DFT results

Within hybrid DFT (HSE06), Mg₃VO₄ (space group #13) ((100) plane strained biaxially by -3.6%) (remark: doubtful: two programs disagree under PBEsol) is found to have a ΔE vs. the undeformed cell of 31.02 meV atom⁻¹.

La2Pd2ZnHgGa4 (space group C222) was studied in DFT (PBEsol) (remark: doubtful: the cell and its end members may not have kept one structure), where its excess enthalpy over a mechanical mixture of I4̄m2 LaPdZnGa₂ and I4̄m2 LaPdHgGa₂ equals -4.963 meV atom⁻¹.

AuO2F6 (space group P-1) (at 1 GPa) was studied in rVV10 (remark: without LO-TO splitting), where its highest phonon wavenumber at q = 0 (without LO–TO splitting) equals 1656 cm^-1.

Within GFN1-xTB (tight binding), 8H-SiC (space group P63mc) (-1.5% uniaxial strain along [1-100]) is found to have a V/N of 11 Å³ per atom. When unstrained SiC (8-layer polytype, P63mc) is measured, the volume is 10.34 Å³/atom (diffraction).

Within hybrid DFT (HSE06), In₄Bi (space group #164) is found to have a calculated bandgap energy of 0.0 eV.

Within PET-OMat-S (machine-learned potential), Hf₂ZrGa₃Al₆ (space group #69) (at 2 gigapascals) is found to have a V/N of 17 Å³ per atom.

Mg₂Er (space group #141) was studied in DFT (r2SCAN), where its calculated bandgap energy equals 0.0 eV.

Within DFT (PBEsol), CaMg₂Pt₃ (space group #123) (fixed CaMg₂Au₃ cell) (remark: without LO-TO splitting) is found to have a highest phonon wavenumber at q = 0 (without LO–TO splitting) of 260 cm^-1.

Within DFT (LDA), ZrSn₂S₂Se₄ (space group #156) (+2.4% axial strain in the [0001] direction) is found to have a V/N of 24 Å³ per atom.

Within LAK, CuSnPTe (space group #160) is found to have a density of electronic states g(E) within roughly 0.2 eV on either side of the Fermi level of 0.187 states/eV per atom and an average electron speed at the Fermi level of 3.884 10⁵ m/s.

MgLiVO₄ (space group #63) (at 5 gigapascals) was studied in vdW-DF2, where its calculated minimum vertical band gap equals 3.223 eV. Experimentally, MgLiVO4 (Cmcm) at ambient pressure has a band gap of 3.43 eV (powder, UV-Vis diffuse reflectance).

LiNiO2 (space group P21/c) was studied in DFT (r2SCAN), where its net magnetization equals 0.2 μB per atom.